Simulation summary

WC gives ScNiP (space group F-43m) a Poisson's ratio (Hill average) of 0.272, a longitudinal speed of sound in a polycrystal of 6.971 km/s, a transverse speed of sound in a polycrystal of 3.901 km/s and an elastic Debye temperature of 526.5 K.

rigid-ion Morse (force field) gives MgCoGeO4 (space group Imma) a lowest optical phonon at the zone centre (negative if imaginary) of 153.4 cm⁻¹.

LDA gives TiSiC2 (space group P3m1) ((0001) plane strained biaxially by -1.2%) (remark: doubtful) a mean electron effective mass of 0.31 electron masses.

SevenNet-0 (machine-learned potential) gives Zr3Si3N8 (space group R-3m) an elastic constant C44 of 71.83 GPa.

LDA predicts that Hf2IrAgSn2 (space group R3m) has a volume of 20.7 Å³ per atom.

PBE predicts that TiWRuAg (space group P4mm) has a volume of 16.2 Å³ per atom.

PBEsol predicts that ScAlO3 (space group C2/m) (-2.25% strain applied along the [100] axis) has an energy relative to the unstrained cell of 3.454 meV/atom and a uniaxial stress, positive in tension of -4.065 GPa.

AM05 gives HfVCSi (space group R3m) a density of states within about 0.2 eV of the Fermi level of 0.751 states/eV per atom, a mean Fermi velocity of 2.678 10⁵ m/s, a spin polarisation near the Fermi level of -5.39 % and a largest spin moment on one atom of 0.331 μB.

PBE predicts that rock-salt LiI (at 4 GPa) (remark: without LO-TO splitting) has a highest zone-center phonon frequency of 207 cm⁻¹. In the lab, LiI (Fm-3m) shows a highest zone-centre phonon of 144 cm⁻¹ (film, far-infrared transmission).

HSE06 gives Ba2TiSnO6 (space group P4/mmm) (+1.5% strain applied along the [110] axis) a calculated band gap of 3.20 eV.

PBE+D3(BJ) gives VNbSe4 (space group P-6m2) (on the lattice of VNbS4) a mean distance to the nearest neighbour of 2.489 Å and a mean distance from the Se site to its 3 nearest neighbours of 2.489 Å.

PBEsol gives Co2Pd (space group I4/mmm) a net magnetic moment of 1.24 μB per atom.